First-principles data

β-Si3N4, initial structure: P63; PBEsol; lowest Γ-point phonon frequency excluding acoustic modes (imaginary reported as negative) 173.9 cm⁻¹; average high-frequency dielectric constant 4.317 [lab value: electronic permittivity = 4]
InGaAl2N4 (space group P-42m, tetragonal), under +4.5% shear between [110] and [001]; PBEsol; lowest Γ-point phonon frequency excluding acoustic modes (imaginary reported as negative) 152.7 cm⁻¹; average high-frequency dielectric constant 5.749; n_avg (long-wavelength limit, mean over directions) 2.398
epsilon-TiH2 (space group I4/mmm), -0.5% biaxial strain in the (110) plane; revPBE; lowest Γ-point phonon frequency excluding acoustic modes (imaginary reported as negative) 1069 cm⁻¹
alpha-ZrNI (space group Pmmn, orthorhombic); PBE+D3(BJ); lowest Γ-point phonon frequency excluding acoustic modes (imaginary reported as negative) 40.03 cm⁻¹
MgZnGe2O6 (space group Cm, monoclinic); rigid-ion Morse (force field); lowest Γ-point phonon frequency excluding acoustic modes (imaginary reported as negative) 114.1 cm⁻¹
PtCuAl3 (space group P3m1, trigonal), biaxially strained by +1% in the (0001) plane; r2SCAN; lowest Γ-point phonon frequency excluding acoustic modes (imaginary reported as negative) 111.2 cm⁻¹
HfSiO4 (space group P-421m); PBEsol; lowest Γ-point phonon frequency excluding acoustic modes (imaginary reported as negative) 86.80 cm⁻¹; average high-frequency dielectric constant 4.358; n_avg (long-wavelength limit, mean over directions) 2.087; double refraction (n_e − n_o) 0.098 [lab value: HfSiO4 (phase not stated): electronic permittivity = 3.8]
Cd4SSe2Te (space group P3m1), +2% biaxial strain in the (0001) plane, other dimensions held; PET-OMAD-S (machine-learned potential); lowest Γ-point phonon frequency excluding acoustic modes (imaginary reported as negative) 28.07 cm⁻¹
HfTeF2 (space group P4/mmm, tetragonal), biaxially strained by +2% in the (001) plane; WC; lowest Γ-point phonon frequency excluding acoustic modes (imaginary reported as negative) -40.22 cm⁻¹
Pr2VCrO6 (space group P4/mmm, tetragonal); SevenNet-0 (machine-learned potential); lowest Γ-point phonon frequency excluding acoustic modes (imaginary reported as negative) -103.2 cm⁻¹
hcp Zn (space group P63/mmc); PBEsol; lowest Γ-point phonon frequency excluding acoustic modes (imaginary reported as negative) 77.32 cm⁻¹
SiPN3 (space group Amm2, orthorhombic); PBE; lowest Γ-point phonon frequency excluding acoustic modes (imaginary reported as negative) 65.73 cm⁻¹; average high-frequency dielectric constant 4.354; n_avg (long-wavelength limit, mean over directions) 2.087
In3PAs2 (space group I-4m2, tetragonal); GFN1-xTB (tight binding); lowest Γ-point phonon frequency excluding acoustic modes (imaginary reported as negative) 23.64 cm⁻¹
LaTaO4 (space group Pmn21, orthorhombic); PBEsol; lowest Γ-point phonon frequency excluding acoustic modes (imaginary reported as negative) 14.59 cm⁻¹
Au3InGe4 (space group P-3m1, trigonal); PET-MAD-S 1.6 (machine-learned potential); lowest Γ-point phonon frequency excluding acoustic modes (imaginary reported as negative) 13.62 cm⁻¹
Na2Sb2TeSe3 (space group Pm, monoclinic); PBEsol; lowest Γ-point phonon frequency excluding acoustic modes (imaginary reported as negative) 44.96 cm⁻¹